PET-OMat-S (machine-learned potential) predicts that Sb₂Se₃ (P2₁/m, No. 11) has a ΔH_f of -0.25 eV atom⁻¹. Measurements on Sb2Se3 (Pnma) find a formation enthalpy of -127.9 kJ/mol (powder, 298.15 K, direct-synthesis block calorimetry).